crystal & space group & case & expt. & functional & remark & result \\
\hline
rhombohedral ordered Mg$_{0.75}$Cd$_{0.25}$Se$_{0.5}$Te$_{0.5}$ & R3m & - & - & GGA-PBEsol & - & hole mass (harmonic mean over directions) 0.376 m_e; shear modulus (Hill average) 13.36 GPa; Young's modulus (Hill average) 36.23 GPa; elastic constant C11 63.53 GPa; elastic constant C12 32.29 GPa \\
monoclinic SrMg$_3$SnN$_4$ & Cm & - & - & GW (G0W0 from HSE06) & - & calculated band gap 2.49 eV \\
orthorhombic CaAg$_4$P$_2$ & Cmmm & - & - & PET-MAD-S 1.6 (machine-learned potential) & without LO-TO splitting & top optical phonon 355 cm-1 \\
IrPt2 & P-3m1 & - & - & BEEF-vdW & - & density of states within about 0.2 eV of the Fermi level 1.673 states/eV per atom; mean Fermi velocity 3.659 10⁵ m/s; Drude plasma energy (mean over directions) 7.391 eV; Drude plasma energy (in the basal plane) 7.530 eV; Drude plasma energy (along c) 7.107 eV; resistivity times mean free path, ρλ (mean over directions) 4.516 10⁻¹⁶ Ω m² \\
La2AgGa3 & P3m1 & - & - & GGA-PBEsol & doubtful & resistivity from phonons at 300 K (in the basal plane) 63.45 μΩ cm; resistivity from phonons at 300 K (along c) 201.4 μΩ cm; electron-phonon coupling constant λ 0.202; electrons' mean free path at 300 K 9.535 nm \\
hexagonal MoSeTe & P6$_3$mc & - & - & rVV10 & - & shear modulus (Hill average) 29.67 GPa; Young's modulus (Hill average) 73.23 GPa; elastic constant C11 128.5 GPa; elastic constant C12 10.94 GPa; elastic constant C13 25.78 GPa; elastic constant C33 54.94 GPa \\
ZrNi6Al & P4/mmm & at 16 GPa & - & r²SCAN & - & lowest optical phonon at the zone centre (negative if imaginary) 160.2 cm⁻¹ \\
tetragonal SrAg$_5$Cd & I$\bar{4}$m2 & - & - & MS-B86bl & - & calculated band gap 0.00 eV \\
tetragonal ordered KNaS$_{0.5}$Se$_{0.5}$ & P4mm & - & - & MS2 & - & median energy of the optical transitions 6.278 eV \\
monoclinic BiSb$_3$S$_4$Te$_2$ & Cm & - & - & rVV10 & - & energy of formation -0.33 eV/atom \\
wurtzite InP & P63mc & -1.5% biaxial strain in the (10-10) plane & InP (P63mc): band gap 1.42 eV (nanostructure, 300 K, photoluminescence) & evGW0@PBEsol & - & calculated smallest direct gap 1.337 eV \\
tetragonal Rh$_2$PdSi$_2$ & P4/mbm & - & - & DFT-LDA & - & density of states within about 0.2 eV of the Fermi level 0.384 states/eV per atom \\